Relaxed structures from a DFT study of Ni on Dy's site in Dy2O3 (Ia-3)

They can include metastable forms and reference structures, such as a clean host or a free molecule. Learned potentials proposed many of the starting structures, and made any amorphous part.

A periodic cell (Dy31NiO48, charge +2, atomic moments summing to 2.7 μB), relaxed in r2SCAN with forces of up to 0.24 eV/Å left:
80
Lattice="0 0 -10.5989 0 10.5989 0 10.5989 0 0" pbc="T T T"
Ni 0.005 0.005 -10.593
Dy 5.305 0.007 -10.593
Dy 0.006 5.306 -10.593
Dy 5.306 5.305 -10.593
Dy 7.935 2.308 -10.542
Dy 2.646 2.976 -10.545
O 9.284 9.372 -9.748
O 3.843 1.392 -9.553
O 1.493 6.749 -9.557
O 6.817 3.935 -9.54
O 1.214 9.844 -9.365
O 9.59 1.495 -9.227
O 1.053 3.852 -9.211
O 6.358 6.831 -9.237
O 4.178 9.125 -9.219
O 6.69 1.045 -9.083
O 3.921 4.257 -9.104
O 9.237 6.429 -9.1
Dy 5.316 2.672 -8.276
Dy 0.005 7.986 -8.345
Dy 3.01 0.068 -7.957
Dy 8.335 10.589 -7.977
Dy 2.317 5.34 -7.943
Dy 7.62 5.335 -7.936
Dy 0.036 2.673 -7.61
Dy 5.284 7.962 -7.613
O 1.378 1.034 -6.791
O 9.243 4.263 -6.801
O 3.93 6.362 -6.784
O 6.68 9.562 -6.808
O 4.241 1.496 -6.678
O 6.36 3.82 -6.669
O 1.04 6.834 -6.686
O 9.57 9.116 -6.713
O 9.113 1.372 -6.387
O 3.787 9.254 -6.352
O 1.518 3.936 -6.337
O 6.795 6.692 -6.34
Dy 0.006 0.006 -5.294
Dy 5.305 0.006 -5.293
Dy 2.661 2.306 -5.265
Dy 7.957 2.988 -5.301
Dy 0.006 5.306 -5.293
Dy 5.305 5.306 -5.293
Dy 2.653 7.623 -5.286
Dy 7.95 8.306 -5.322
O 6.824 1.358 -4.234
O 3.815 3.919 -4.247
O 9.092 6.676 -4.249
O 1.497 9.239 -4.2
O 1.041 1.495 -3.874
O 9.57 3.777 -3.901
O 4.25 6.792 -3.918
O 6.37 9.115 -3.909
O 3.93 1.05 -3.779
O 6.681 4.25 -3.803
O 1.368 6.348 -3.786
O 9.233 9.577 -3.796
Dy 5.327 2.649 -2.973
Dy 10.575 7.938 -2.977
Dy 2.99 5.277 -2.651
Dy 2.276 0.021 -2.61
Dy 8.294 5.271 -2.644
Dy 7.601 10.544 -2.629
Dy 5.294 7.939 -2.311
Dy 0.007 2.625 -2.242
O 1.374 4.182 -1.488
O 6.69 6.354 -1.484
O 3.921 9.566 -1.504
O 6.432 1.486 -1.369
O 9.557 6.76 -1.376
O 1.018 9.116 -1.359
O 4.252 3.781 -1.35
O 9.396 0.768 -1.222
O 9.118 3.863 -1.03
O 3.794 6.676 -1.047
O 6.767 9.22 -1.034
O 1.326 1.239 -0.84
Dy 7.964 7.635 -0.043
Dy 2.675 8.303 -0.046

A periodic cell (Dy31NiO48, charge +2, atomic moments summing to 4.6 μB), relaxed in r2SCAN with forces of up to 0.11 eV/Å left:
80
Lattice="0 0 -10.5989 0 10.5989 0 10.5989 0 0" pbc="T T T"
Ni 0.001 0.001 -10.592
Dy 5.306 0.007 -10.593
Dy 7.973 2.274 -10.559
Dy 2.648 2.97 -10.567
Dy 0.006 5.306 -10.593
Dy 5.306 5.306 -10.593
O 9.19 9.304 -9.66
O 1.499 6.73 -9.562
O 3.84 1.387 -9.549
O 6.819 3.92 -9.548
O 9.675 1.4 -9.287
O 1.268 9.755 -9.259
O 1.054 3.834 -9.217
O 6.356 6.813 -9.232
O 4.2 9.115 -9.225
O 6.704 1.042 -9.09
O 3.928 4.256 -9.096
O 9.237 6.401 -9.1
Dy 5.323 2.659 -8.279
Dy 0.013 7.992 -8.336
Dy 2.996 0.047 -7.96
Dy 8.329 10.587 -7.965
Dy 2.312 5.333 -7.943
Dy 7.626 5.318 -7.941
Dy 0.032 2.643 -7.624
Dy 5.29 7.96 -7.613
O 1.384 1.042 -6.776
O 9.248 4.251 -6.803
O 3.928 6.359 -6.788
O 6.682 9.56 -6.805
O 4.247 1.498 -6.672
O 6.358 3.813 -6.668
O 1.044 6.824 -6.682
O 9.571 9.108 -6.695
O 9.12 1.376 -6.382
O 1.504 3.925 -6.351
O 3.79 9.248 -6.352
O 6.799 6.684 -6.344
Dy 0.005 0.006 -5.293
Dy 5.306 0.005 -5.293
Dy 2.664 2.313 -5.274
Dy 7.96 2.985 -5.304
Dy 0.006 5.306 -5.292
Dy 5.304 5.306 -5.294
Dy 2.652 7.626 -5.281
Dy 7.947 8.302 -5.315
O 6.819 1.364 -4.236
O 3.812 3.928 -4.242
O 9.105 6.687 -4.236
O 1.491 9.236 -4.205
O 1.041 1.504 -3.893
O 9.567 3.787 -3.906
O 4.253 6.798 -3.919
O 6.363 9.111 -3.914
O 3.928 1.052 -3.783
O 6.682 4.254 -3.8
O 1.363 6.359 -3.784
O 9.226 9.569 -3.811
Dy 5.321 2.652 -2.973
Dy 10.58 7.968 -2.967
Dy 2.283 0.025 -2.622
Dy 2.985 5.294 -2.645
Dy 8.301 5.276 -2.643
Dy 7.613 10.565 -2.628
Dy -0.001 2.618 -2.251
Dy 5.286 7.953 -2.307
O 1.374 4.211 -1.485
O 6.684 6.355 -1.493
O 3.906 9.57 -1.496
O 6.411 1.497 -1.362
O 4.254 3.797 -1.354
O 9.558 6.779 -1.371
O 9.342 0.856 -1.331
O 0.931 9.215 -1.3
O 9.114 3.881 -1.024
O 3.791 6.69 -1.038
O 6.771 9.224 -1.037
O 1.42 1.307 -0.93
Dy 7.96 7.637 -0.019
Dy 2.638 8.336 -0.028

A periodic cell (Dy31NiO48, charge -1, atomic moments summing to 2 μB), relaxed in r2SCAN with forces of up to 0.22 eV/Å left:
80
Lattice="0 0 -10.5989 0 10.5989 0 10.5989 0 0" pbc="T T T"
Dy 0.03 0.021 -10.567
Dy 2.655 8.319 -10.562
Dy 5.26 0.02 -10.54
O 3.938 1.519 -9.745
O 6.798 3.942 -9.571
O 1.488 6.676 -9.554
O 9.114 9.233 -9.555
O 9.56 1.498 -9.22
O 1.037 3.807 -9.23
O 6.328 6.831 -9.229
O 4.182 9.152 -9.163
O 6.702 1.039 -9.092
O 3.917 4.303 -9.105
O 9.223 6.351 -9.11
O 1.387 9.565 -9.035
Dy 5.26 2.615 -8.314
Dy 0 7.95 -8.287
Dy 2.299 5.298 -7.955
Dy 7.6 5.303 -7.951
Dy 8.3 10.596 -7.945
Ni 2.781 10.247 -7.827
Dy 0.056 2.6 -7.61
Dy 5.26 7.989 -7.611
O 1.45 0.941 -6.832
O 9.248 4.238 -6.821
O 3.911 6.36 -6.798
O 6.667 9.554 -6.801
O 6.372 3.837 -6.689
O 1.032 6.785 -6.669
O 9.546 9.085 -6.668
O 4.379 1.612 -6.59
O 1.506 3.901 -6.351
O 3.727 9.259 -6.354
O 9.139 1.361 -6.344
O 6.78 6.685 -6.346
Dy 5.268 0.025 -5.354
Dy 2.686 2.261 -5.353
Dy 7.945 2.984 -5.325
Dy 5.292 5.287 -5.321
Dy 10.597 5.281 -5.306
Dy 2.64 7.612 -5.303
Dy 7.934 8.294 -5.295
Dy 0.044 10.575 -5.323
O 6.795 1.372 -4.268
O 3.793 3.924 -4.264
O 9.101 6.664 -4.259
O 1.496 9.211 -4.224
O 1.042 1.481 -3.943
O 9.543 3.795 -3.939
O 4.252 6.805 -3.936
O 6.336 9.109 -3.931
O 3.923 1.03 -3.791
O 6.668 4.255 -3.817
O 1.362 6.343 -3.813
O 9.231 9.547 -3.805
Dy 5.298 2.645 -2.998
Dy 10.594 7.949 -2.983
Dy 7.6 0.003 -2.651
Dy 2.995 5.31 -2.66
Dy 8.283 5.293 -2.656
Dy 2.307 0.003 -2.639
Dy 10.596 2.64 -2.321
Dy 5.293 7.969 -2.306
O 9.238 1.031 -1.48
O 1.354 4.272 -1.528
O 6.67 6.351 -1.505
O 3.919 9.555 -1.474
O 6.358 1.499 -1.383
O 4.262 3.843 -1.4
O 9.546 6.791 -1.376
O 1.037 9.106 -1.341
O 1.487 1.387 -1.057
O 9.101 3.921 -1.054
O 6.798 9.223 -1.054
O 3.796 6.692 -1.038
Dy 7.941 2.303 0
Dy 2.667 3.009 -0.014
Dy 5.295 5.311 0
Dy 10.592 5.295 -0.004
Dy 7.946 7.619 -0.005

A periodic cell (Dy31NiO48, charge +1), relaxed in r2SCAN with forces of up to 0.17 eV/Å left:
80
Lattice="0 0 -10.5989 0 10.5989 0 10.5989 0 0" pbc="T T T"
Dy 5.288 0.044 -10.593
Dy 0.061 0.064 -10.573
Dy 7.955 7.636 -10.591
Dy 2.673 8.352 -10.55
O 6.779 3.934 -9.559
O 1.503 6.713 -9.55
O 9.192 9.249 -9.557
O 3.576 1.293 -9.429
O 9.548 1.509 -9.232
O 1.024 3.831 -9.245
O 6.288 6.851 -9.237
O 6.663 1.06 -9.116
O 3.914 4.229 -9.115
O 9.216 6.376 -9.085
O 4.21 9.335 -9.069
O 1.581 9.675 -8.968
Dy 5.27 2.625 -8.307
Dy 0.046 7.968 -8.276
Ni 3.061 0.004 -7.958
Dy 2.304 5.297 -7.959
Dy 7.601 5.296 -7.96
Dy 8.303 10.596 -7.958
Dy 0.046 2.626 -7.644
Dy 5.269 7.969 -7.61
O 1.588 0.922 -6.954
O 4.205 1.253 -6.853
O 9.217 4.216 -6.831
O 3.914 6.362 -6.802
O 6.665 9.532 -6.801
O 6.287 3.74 -6.68
O 1.025 6.763 -6.674
O 9.548 9.083 -6.686
O 3.591 9.295 -6.478
O 9.195 1.344 -6.361
O 1.503 3.88 -6.368
O 6.78 6.658 -6.358
Dy 2.672 2.242 -5.366
Dy 7.956 2.957 -5.327
Dy 5.287 5.296 -5.308
Dy 10.589 5.269 -5.308
Dy 2.609 7.601 -5.319
Dy 7.956 8.27 -5.307
Dy 0.06 10.526 -5.344
Dy 5.285 10.545 -5.327
O 6.771 1.336 -4.304
O 3.795 3.9 -4.288
O 9.112 6.663 -4.255
O 1.506 9.201 -4.21
O 1.063 1.487 -4.014
O 3.933 1.022 -3.86
O 9.533 3.785 -3.95
O 4.24 6.806 -3.94
O 6.34 9.087 -3.933
O 6.67 4.236 -3.828
O 1.361 6.332 -3.817
O 9.25 9.559 -3.832
Dy 5.29 2.645 -3.019
Dy 0.001 7.941 -2.971
Dy 2.986 5.296 -2.66
Dy 8.276 5.296 -2.66
Dy 2.322 10.597 -2.66
Dy 7.614 10.596 -2.661
Dy 0.001 2.651 -2.348
Dy 5.29 7.947 -2.3
O 9.249 1.035 -1.489
O 1.36 4.261 -1.5
O 6.669 6.356 -1.492
O 3.933 9.571 -1.461
O 6.339 1.507 -1.385
O 4.24 3.786 -1.378
O 9.533 6.808 -1.369
O 1.065 9.105 -1.306
O 1.506 1.392 -1.109
O 9.111 3.93 -1.064
O 3.795 6.693 -1.032
O 6.771 9.258 -1.015
Dy 7.956 2.322 -0.012
Dy 2.608 2.992 -0.001
Dy 5.286 5.297 -0.012
Dy 10.588 5.324 -0.011

A periodic cell (Dy31NiO48, charge +1, atomic moments summing to 1.9 μB), relaxed in r2SCAN with forces of up to 0.14 eV/Å left:
80
Lattice="0 0 -10.5989 0 10.5989 0 10.5989 0 0" pbc="T T T"
Dy 5.288 0.032 -10.568
Dy 0.034 0.07 -10.589
Dy 7.953 7.633 -10.59
Dy 2.675 8.345 -10.557
O 6.778 3.936 -9.552
O 9.19 9.247 -9.551
O 3.708 1.348 -9.516
O 1.495 6.726 -9.536
O 9.546 1.517 -9.232
O 1.029 3.83 -9.239
O 6.302 6.848 -9.234
O 6.676 1.056 -9.1
O 3.916 4.245 -9.107
O 9.22 6.373 -9.076
O 4.157 9.295 -9.08
O 1.55 9.713 -8.947
Dy 5.267 2.622 -8.299
Dy 0.021 7.954 -8.264
Dy 8.308 0 -7.951
Dy 2.305 5.299 -7.951
Dy 7.594 5.299 -7.951
Ni 2.92 10.594 -7.951
Dy 0.023 2.644 -7.64
Dy 5.266 7.977 -7.602
O 1.553 0.884 -6.956
O 4.162 1.307 -6.819
O 9.221 4.225 -6.828
O 3.916 6.355 -6.796
O 6.676 9.543 -6.802
O 6.303 3.753 -6.669
O 1.029 6.768 -6.664
O 9.546 9.081 -6.672
O 9.191 1.352 -6.352
O 1.496 3.873 -6.366
O 6.778 6.664 -6.351
O 3.703 9.254 -6.39
Dy 2.677 2.254 -5.347
Dy 7.954 2.966 -5.313
Dy 5.29 5.294 -5.304
Dy 10.591 5.276 -5.301
Dy 2.627 7.601 -5.301
Dy 7.946 8.272 -5.301
Dy 0.035 10.529 -5.315
Dy 5.288 10.568 -5.335
O 6.784 1.354 -4.284
O 3.795 3.898 -4.282
O 9.113 6.666 -4.249
O 1.505 9.204 -4.21
O 1.058 1.484 -3.999
O 9.539 3.792 -3.941
O 4.247 6.797 -3.927
O 6.339 9.1 -3.931
O 3.935 1.031 -3.843
O 6.671 4.242 -3.816
O 1.367 6.332 -3.806
O 9.246 9.56 -3.819
Dy 5.296 2.645 -3.006
Dy 0.002 7.943 -2.965
Dy 2.326 0.001 -2.652
Dy 7.604 0 -2.653
Dy 2.999 5.299 -2.652
Dy 8.278 5.299 -2.652
Dy 0.002 2.656 -2.339
Dy 5.296 7.955 -2.298
O 9.246 1.04 -1.485
O 1.367 4.267 -1.499
O 6.671 6.357 -1.488
O 3.935 9.568 -1.46
O 6.339 1.5 -1.372
O 4.247 3.804 -1.377
O 9.539 6.807 -1.362
O 1.057 9.115 -1.305
O 1.504 1.395 -1.093
O 9.113 3.932 -1.055
O 3.794 6.701 -1.023
O 6.785 9.246 -1.02
Dy 7.946 2.327 -0.003
Dy 2.627 2.998 -0.003
Dy 5.29 5.305 0
Dy 10.592 5.323 -0.004

A periodic cell (Dy31NiO48, charge +1, atomic moments summing to 3.8 μB), relaxed in r2SCAN:
80
Lattice="0 0 -10.5989 0 10.5989 0 10.5989 0 0" pbc="T T T"
Dy 0.028 0.028 -10.576
Dy 2.612 2.995 -10.576
Dy 7.961 7.616 -10.594
Dy 2.672 8.3 -10.582
Dy 5.304 10.557 -10.574
O 6.796 3.932 -9.553
O 9.153 9.237 -9.552
O 1.499 6.692 -9.545
O 3.555 1.201 -9.268
O 4.326 9.031 -9.302
O 9.541 1.503 -9.224
O 1.033 3.826 -9.234
O 6.351 6.79 -9.223
O 6.641 1.049 -9.1
O 3.925 4.2 -9.092
O 9.239 6.368 -9.095
O 1.488 9.629 -9
Dy 0.025 7.96 -8.276
Dy 5.303 2.642 -8.238
Dy 2.308 5.3 -7.952
Dy 7.624 5.3 -7.952
Dy 8.293 10.597 -7.951
Ni 2.84 0.009 -7.946
Dy 5.301 7.957 -7.667
Dy 0.023 2.642 -7.626
O 1.483 0.974 -6.899
O 9.237 4.232 -6.806
O 3.924 6.396 -6.811
O 6.639 9.549 -6.804
O 6.351 3.803 -6.679
O 1.035 6.775 -6.669
O 9.543 9.098 -6.678
O 4.309 1.555 -6.614
O 3.556 9.392 -6.638
O 9.151 1.362 -6.351
O 1.498 3.909 -6.359
O 6.795 6.665 -6.35
Dy 5.3 0.038 -5.329
Dy 2.668 2.301 -5.318
Dy 7.964 2.983 -5.305
Dy 5.301 5.313 -5.302
Dy 10.593 5.285 -5.301
Dy 2.613 7.609 -5.329
Dy 7.941 8.283 -5.306
Dy 0.025 10.571 -5.322
O 6.78 1.354 -4.288
O 3.803 3.928 -4.255
O 9.108 6.673 -4.251
O 1.526 9.223 -4.261
O 1.043 1.486 -3.957
O 4.242 6.825 -3.954
O 9.551 3.797 -3.926
O 6.339 9.111 -3.932
O 3.93 1.032 -3.811
O 6.67 4.251 -3.816
O 1.386 6.353 -3.827
O 9.249 9.564 -3.819
Dy 5.295 2.649 -2.994
Dy 0.003 7.949 -2.983
Dy 7.61 0.001 -2.653
Dy 2.994 5.301 -2.651
Dy 8.285 5.299 -2.65
Dy 2.315 10.598 -2.653
Dy -0.001 2.649 -2.32
Dy 5.292 7.951 -2.311
O 9.25 1.034 -1.482
O 1.386 4.245 -1.479
O 6.67 6.35 -1.49
O 3.93 9.57 -1.493
O 6.338 1.486 -1.373
O 4.242 3.773 -1.352
O 9.549 6.805 -1.376
O 1.043 9.114 -1.345
O 1.528 1.378 -1.043
O 9.11 3.927 -1.049
O 3.802 6.671 -1.049
O 6.784 9.245 -1.021
Dy 7.941 2.316 -0.001
Dy 5.302 5.287 -0.004
Dy 10.593 5.317 -0.004

A periodic cell (Dy31NiO48, charge +3), relaxed in r2SCAN with forces of up to 0.11 eV/Å left:
80
Lattice="0 0 -10.5989 0 10.5989 0 10.5989 0 0" pbc="T T T"
Dy 2.613 2.987 -10.587
Dy 7.946 7.633 -10.592
O 6.768 3.933 -9.557
O 1.491 6.825 -9.485
O 9.244 9.237 -9.521
O 3.66 1.274 -9.409
O 9.538 1.514 -9.259
O 1.028 3.877 -9.254
O 6.281 6.85 -9.236
O 6.674 1.056 -9.107
O 3.912 4.231 -9.113
O 9.195 6.342 -9.069
O 4.19 9.304 -9.089
O 1.481 10.092 -8.461
Dy 5.29 2.644 -8.307
Dy 10.518 7.849 -8.204
Ni 3.346 0 -7.951
Dy 8.308 0 -7.947
Dy 2.315 5.3 -7.949
Dy 7.554 5.299 -7.949
Dy 10.515 2.753 -7.692
Dy 5.289 7.954 -7.591
O 1.494 0.496 -7.452
O 4.182 1.295 -6.81
O 9.193 4.259 -6.826
O 3.912 6.366 -6.782
O 6.674 9.54 -6.791
O 6.281 3.747 -6.66
O 1.029 6.725 -6.641
O 9.538 9.085 -6.636
O 3.661 9.323 -6.492
O 9.247 1.361 -6.373
O 1.489 3.776 -6.414
O 6.767 6.666 -6.341
Dy 2.737 2.327 -5.275
Dy 7.947 2.967 -5.303
Dy 0.001 5.26 -5.266
Dy 5.296 5.311 -5.29
Dy 2.615 7.614 -5.31
Dy 7.944 8.247 -5.285
Dy 5.32 10.552 -5.298
Dy 10.557 10.503 -5.225
O 6.796 1.342 -4.292
O 3.784 3.901 -4.268
O 9.139 6.661 -4.24
O 1.5 9.216 -4.197
O 1.097 1.498 -4.057
O 9.535 3.78 -3.941
O 4.239 6.812 -3.932
O 6.347 9.095 -3.927
O 3.958 1.043 -3.832
O 6.672 4.242 -3.815
O 1.378 6.333 -3.805
O 9.249 9.549 -3.785
Dy 5.322 2.653 -2.982
Dy 0.017 7.919 -2.942
Dy 2.351 0.001 -2.648
Dy 7.6 0 -2.65
Dy 2.994 5.3 -2.648
Dy 8.28 5.298 -2.649
Dy 0.016 2.679 -2.353
Dy 5.322 7.945 -2.316
O 9.247 1.049 -1.512
O 1.377 4.266 -1.494
O 6.672 6.356 -1.482
O 3.958 9.556 -1.47
O 6.347 1.504 -1.373
O 4.239 3.786 -1.365
O 9.534 6.819 -1.355
O 1.099 9.1 -1.239
O 1.499 1.383 -1.098
O 9.139 3.939 -1.054
O 3.785 6.7 -1.028
O 6.797 9.256 -1.008
Dy 10.556 0.095 -0.071
Dy 5.321 0.045 -0.002
Dy 7.943 2.351 -0.013
Dy 0.003 5.34 -0.031
Dy 5.296 5.287 -0.007
Dy 2.741 8.275 -0.021

A periodic cell (Dy31NiO48, charge +3, atomic moments summing to 1.9 μB), relaxed in r2SCAN with forces of up to 0.55 eV/Å left:
80
Lattice="0 0 -10.5989 0 10.5989 0 10.5989 0 0" pbc="T T T"
Dy 2.624 2.986 -10.588
Dy 7.957 7.63 -10.593
O 6.77 3.93 -9.548
O 1.485 6.809 -9.496
O 9.234 9.238 -9.529
O 3.715 1.262 -9.401
O 9.527 1.523 -9.255
O 1.035 3.865 -9.253
O 6.291 6.851 -9.239
O 6.665 1.047 -9.102
O 3.917 4.232 -9.111
O 9.201 6.345 -9.071
O 4.103 9.247 -9.118
O 1.41 10.088 -8.487
Dy 5.293 2.655 -8.301
Dy 10.528 7.862 -8.207
Ni 3.442 0 -7.949
Dy 8.307 -0.001 -7.947
Dy 2.312 5.3 -7.949
Dy 7.57 5.3 -7.949
Dy 10.526 2.739 -7.69
Dy 5.292 7.943 -7.594
O 1.421 0.491 -7.432
O 4.101 1.353 -6.777
O 9.201 4.256 -6.827
O 3.916 6.364 -6.784
O 6.665 9.55 -6.795
O 6.293 3.748 -6.657
O 1.036 6.736 -6.644
O 9.528 9.076 -6.641
O 3.715 9.337 -6.496
O 9.238 1.361 -6.366
O 1.484 3.789 -6.404
O 6.77 6.668 -6.349
Dy 7.958 2.969 -5.303
Dy 0.001 5.267 -5.277
Dy 5.306 5.312 -5.289
Dy 2.625 7.614 -5.308
Dy 7.939 8.253 -5.288
Dy 5.321 10.571 -5.284
Dy 2.722 2.347 -5.246
Dy 10.56 10.497 -5.237
O 6.801 1.351 -4.285
O 3.796 3.912 -4.257
O 9.133 6.663 -4.245
O 1.509 9.215 -4.208
O 1.08 1.491 -4.044
O 9.545 3.788 -3.938
O 4.246 6.812 -3.937
O 6.34 9.107 -3.933
O 3.957 1.052 -3.815
O 6.678 4.246 -3.814
O 1.385 6.337 -3.812
O 9.243 9.546 -3.79
Dy 5.326 2.658 -2.976
Dy 0.017 7.922 -2.952
Dy 2.346 0.001 -2.648
Dy 7.605 0.001 -2.649
Dy 2.997 5.301 -2.647
Dy 8.283 5.299 -2.648
Dy 0.015 2.676 -2.345
Dy 5.324 7.943 -2.321
O 9.243 1.053 -1.507
O 1.384 4.262 -1.487
O 6.677 6.354 -1.484
O 3.957 9.549 -1.482
O 6.339 1.491 -1.366
O 4.246 3.788 -1.36
O 9.543 6.812 -1.36
O 1.08 9.108 -1.253
O 1.508 1.385 -1.088
O 9.133 3.936 -1.051
O 3.796 6.69 -1.038
O 6.802 9.248 -1.015
Dy 10.56 0.101 -0.059
Dy 5.322 0.028 -0.014
Dy 7.938 2.346 -0.011
Dy 0.001 5.333 -0.022
Dy 5.305 5.287 -0.008
Dy 2.722 8.256 -0.05

A periodic cell (Dy31NiO48, charge -3), relaxed in r2SCAN:
80
Lattice="0 0 -10.5989 0 10.5989 0 10.5989 0 0" pbc="T T T"
Dy 5.295 5.31 -10.579
Dy 7.946 7.599 -10.593
Dy 0.034 0.03 -10.55
Dy 5.274 10.557 -10.542
O 3.996 1.511 -9.796
O 6.784 3.917 -9.566
O 1.513 6.629 -9.584
O 9.097 9.222 -9.574
O 4.433 8.863 -9.409
O 9.479 1.581 -9.264
O 1.386 9.386 -9.263
O 1.041 3.803 -9.234
O 6.398 6.748 -9.215
O 6.7 1.007 -9.095
O 3.919 4.279 -9.099
O 9.25 6.328 -9.114
Dy 5.257 2.575 -8.315
Dy 0.017 7.962 -8.282
Dy 2.301 5.295 -7.956
Dy 7.603 5.295 -7.956
Ni 1.376 10.594 -7.955
Dy 8.347 10.594 -7.957
Dy 0.016 2.63 -7.631
Dy 5.26 8.016 -7.597
O 9.251 4.264 -6.797
O 3.918 6.313 -6.816
O 6.7 9.587 -6.819
O 6.398 3.841 -6.697
O 1.04 6.786 -6.679
O 1.387 1.206 -6.649
O 9.479 9.009 -6.648
O 4.433 1.727 -6.5
O 9.096 1.368 -6.34
O 1.514 3.964 -6.327
O 6.785 6.674 -6.345
O 3.999 9.076 -6.113
Dy 5.275 0.031 -5.37
Dy 0.034 10.56 -5.364
Dy 2.698 2.314 -5.307
Dy 7.949 2.991 -5.319
Dy 0.01 5.3 -5.307
Dy 5.294 5.282 -5.335
Dy 2.674 7.616 -5.313
Dy 7.907 8.288 -5.292
O 9.09 6.664 -4.254
O 1.49 9.208 -4.256
O 6.83 1.391 -4.238
O 3.817 3.944 -4.236
O 1.031 1.47 -3.906
O 9.556 3.803 -3.934
O 4.27 6.767 -3.926
O 6.354 9.123 -3.913
O 3.928 1.051 -3.772
O 6.677 4.261 -3.814
O 1.364 6.339 -3.789
O 9.233 9.546 -3.812
Dy 5.31 2.632 -2.989
Dy 0 7.964 -2.996
Dy 3.005 5.295 -2.657
Dy 8.293 5.294 -2.655
Dy 2.296 10.596 -2.657
Dy 7.612 10.596 -2.657
Dy 10.598 2.628 -2.316
Dy 5.306 7.96 -2.323
O 9.233 1.044 -1.5
O 1.363 4.253 -1.524
O 6.677 6.333 -1.502
O 3.926 9.541 -1.541
O 6.353 1.468 -1.398
O 4.271 3.823 -1.387
O 9.555 6.789 -1.378
O 1.032 9.12 -1.408
O 1.49 1.383 -1.059
O 9.091 3.929 -1.057
O 3.816 6.646 -1.075
O 6.83 9.199 -1.078
Dy 7.909 2.305 -0.021
Dy 2.675 2.973 0.001
Dy 0.01 5.29 -0.004
Dy 2.7 8.279 -0.006

A periodic cell (Dy31NiO48, charge -2, atomic moments summing to 1 μB), relaxed in r2SCAN with forces of up to 0.21 eV/Å left:
80
Lattice="0 0 -10.5989 0 10.5989 0 10.5989 0 0" pbc="T T T"
Dy 0.039 0.021 -10.563
Dy 5.292 5.327 -10.59
Dy 7.951 7.621 -10.594
Dy 2.683 8.332 -10.554
Dy 5.279 10.595 -10.556
O 3.993 1.539 -9.802
O 6.797 3.934 -9.578
O 1.511 6.684 -9.553
O 9.109 9.236 -9.554
O 4.423 8.92 -9.384
O 9.556 1.507 -9.225
O 1.038 3.812 -9.234
O 6.388 6.777 -9.213
O 6.71 1.036 -9.1
O 3.917 4.303 -9.104
O 9.252 6.35 -9.11
O 1.365 9.585 -9.073
Dy 5.261 2.608 -8.325
Dy 0.034 7.979 -8.269
Dy 2.294 5.296 -7.955
Dy 7.612 5.305 -7.956
Dy 8.297 0 -7.948
Dy 0.033 2.618 -7.613
Dy 5.271 7.993 -7.627
Ni 2.37 9.987 -7.413
O 1.373 1.024 -6.81
O 9.251 4.243 -6.805
O 3.903 6.359 -6.81
O 6.667 9.566 -6.807
O 6.39 3.858 -6.702
O 1.009 6.744 -6.667
O 9.513 9.078 -6.669
O 4.437 1.72 -6.522
O 9.111 1.362 -6.345
O 1.503 3.911 -6.345
O 6.785 6.683 -6.344
O 3.79 9.243 -6.321
Dy 5.27 0.05 -5.366
Dy 2.681 2.277 -5.355
Dy 7.935 2.993 -5.328
Dy 5.285 5.292 -5.336
Dy 10.594 5.277 -5.297
Dy 2.615 7.627 -5.33
Dy 7.922 8.293 -5.295
Dy 0.053 10.556 -5.345
O 6.799 1.386 -4.266
O 3.786 3.939 -4.261
O 9.092 6.663 -4.251
O 1.494 9.209 -4.201
O 1.033 1.478 -3.939
O 9.531 3.794 -3.929
O 4.252 6.812 -3.95
O 6.335 9.124 -3.939
O 3.916 1.039 -3.793
O 6.658 4.264 -3.818
O 1.355 6.35 -3.812
O 9.231 9.541 -3.809
Dy 5.292 2.647 -3.002
Dy 10.592 7.957 -2.976
Dy 7.61 0.011 -2.664
Dy 2.995 5.323 -2.666
Dy 8.276 5.296 -2.652
Dy 2.301 0.009 -2.639
Dy 0.001 2.642 -2.321
Dy 5.29 7.979 -2.316
O 9.241 1.045 -1.493
O 1.361 4.277 -1.533
O 6.666 6.353 -1.501
O 3.92 9.57 -1.517
O 6.378 1.507 -1.402
O 4.268 3.855 -1.404
O 9.543 6.792 -1.373
O 1.029 9.118 -1.349
O 1.488 1.399 -1.056
O 3.791 6.692 -1.059
O 6.83 9.222 -1.087
O 9.107 3.932 -1.048
Dy 7.942 2.304 -0.008
Dy 2.68 3.007 -0.017
Dy 0.008 5.311 -0.002
